Simulation summary

* TaGeSe2 (space group #194): r2SCAN elastic constant C33 178.5 GPa, elastic constant C44 14.16 GPa, Poisson's ratio (Hill average) 0.293, longitudinal speed of sound in a polycrystal 3.842 km/s, transverse speed of sound in a polycrystal 2.079 km/s, elastic Debye temperature 246.1 K
* SrCuF6 (space group #166): MS-PBEl magnetic moment 0.12 μB/atom
* TiSn2S3Se3 (space group #146), +1% strain applied along the [11-20] axis: r²SCAN+D3(BJ) volume 23.8 Å³/atom
* Ga3InAlN5 (space group #160): LDA (remark: doubtful) hole mass (harmonic mean over directions) 0.688 m_e
* Pb3Si3N8 (space group #174), under biaxial strain of +0.8% in the (0001) plane: PBEsol0 computed smallest direct gap 1.871 eV
* FeB4 (space group Pnnm), -3% biaxial strain in the (001) plane: r2SCAN volume 6.8 Å³/atom [experimental value: unstrained FeB4 (Pnnm): volume = 7.28 Å³/atom (diffraction)]
* BaMn2O8 (space group #164): HSE06+D3(BJ) electron effective mass 1.55 m_e
* TiMnAs (space group #189): PBEsol density 7.372 g/cm³, mean distance to the nearest neighbour 2.437 Å, lattice constant a 6.290 Å, lattice constant c 3.505 Å, mean distance from the Mn site to its 12 nearest neighbours 2.655 Å
* Hg2CdSeTe2 (space group #156): PBEsol shear modulus (Hill average) 13.67 GPa, Young's modulus (Hill average) 37.19 GPa, elastic constant C11 67.39 GPa, elastic constant C12 35.90 GPa, elastic constant C13 30.72 GPa, elastic constant C33 71.22 GPa
* C6H6Al2F2O4 (space group #2): SevenNet-0+D3(BJ) (machine-learned potential) volume 10.1 Å³/atom
* MnPtTe (space group R3m), -1.5% uniaxial strain along [1-100]: SOGGA density of states within about 0.4 eV of the Fermi level 0.301 states/eV per atom, largest spin moment on one atom 4.089 μB
* ScAgAlSn (space group #47): PBEsol formation energy -0.43 eV/atom
* Co3Ni4 (space group #139), under 2 GPa pressure: PBEsol change in volume -0.834 %
* urea (CH4N2O), under 3 GPa pressure: HSE06+BSE binding energy of the lowest direct exciton 2.177 eV, energy of the lowest bright exciton 5.743 eV, refractive index at 589 nm with excitons 1.708 [experimental value: CH4N2O (P-421m) at ambient pressure: refractive index = 1.603 (at 589 nm, along c, mineralogical optical data)]
* TaGe (space group #194): HSE06 (remark: doubtful: it includes the strain energy of another functional's geometry) energy relative to the P213 structure 219.2 meV/atom
* Cd2LaInSi (space group I4mm): SCAN density of states within about 0.2 eV of the Fermi level 0.520 states/eV per atom